DFT results

- BiScSnO₅ [I4/mmm]: r2SCAN+rVV10 total magnetic moment per atom 0.00 Bohr magnetons per atom
- NbSbSe₄ [P2₁/m]: r2SCAN+rVV10 theoretical band gap Eg 0.00 eV
- K₄W₂OCl₁₀ [I4/mmm]: r2SCAN+U+rVV10 cell volume per atom 25.7 Å³ per atom [experiment: volume = 26.40 Å³/atom (diffraction)]
- CuBO₃ [R3̄c]: r2SCAN+U shear modulus of elasticity 104 GPa, modulus of elasticity 262 GPa
- NaY₃Fe₄Sn₁₂ [Pm3̄n]: r²SCAN total magnetic moment per atom 0.00 Bohr magnetons per atom
- PdB [Pnma]: r²SCAN total magnetic moment per atom 0.00 Bohr magnetons per atom
- CdZn₂Be₂Te₅ [I4̄2d]: r2SCAN+rVV10 total magnetic moment per atom 0.00 Bohr magnetons per atom
- TiNiGe [Pnma]: r²SCAN cell volume per atom 13.7 Å³ per atom
- In2TeSe5 [P1]: r2SCAN+rVV10 total magnetic moment per atom 0.00 Bohr magnetons per atom
- MoGe [Cmcm], non-spin-polarized: r2SCAN+rVV10 cell volume per atom 15.5 Å³ per atom
- FeCoAl₄ [P4/mmm]: PBEsol theoretical band gap Eg 0.00 eV
- Mn₅CoGe₂ (122) [Amm2]: r²SCAN surface energy 1.38 J/m²
- FeTa3N6 [Cm]: r²SCAN formation energy -0.98 eV/atom
- CuInO(AsO₄) [P1̄]: r2SCAN+rVV10 theoretical direct gap Eg^dir 1.23 eV
- Mn₃Al (213̄1) [P6₃/mmc]: r²SCAN surface energy 1.84 J/m²
- MnCoRhAs [F4̄3m]: r²SCAN K0 179 GPa
- CuZn₉O₁₀ [Cm]: r2SCAN+U+rVV10 total magnetic moment per atom 0.00 Bohr magnetons per atom
- SrFe2OS2 [Pmmn]: HSE06 theoretical direct gap Eg^dir 2.53 eV, theoretical band gap with SOC 2.50 eV
- Ca₃RhBi₃ [Immm]: r2SCAN+rVV10 cell volume per atom 28.6 Å³ per atom
- ordered In₀.₅Al₀.₅N [Pna2₁], non-spin-polarized: r2SCAN+rVV10 crystal density 5.57 g/cm³, cohesive energy (E_coh) 4.90 eV/atom
- BaMg2Te3 [P-4m2]: r²SCAN formation energy -1.34 eV/atom
- NbGe₃ [I4/mmm]: r²SCAN cell volume per atom 17.6 Å³ per atom
- Nb₂V₅MnSiB₄ [I4cm]: r²SCAN shear modulus of elasticity 186 GPa, modulus of elasticity 448 GPa
- Al₂SiO₅ [Cmcm]: HSE06 formation energy -2.96 eV/atom [experiment: Al2SiO5 (sillimanite, Pnma): formation enthalpy = -2589.1 kJ/mol]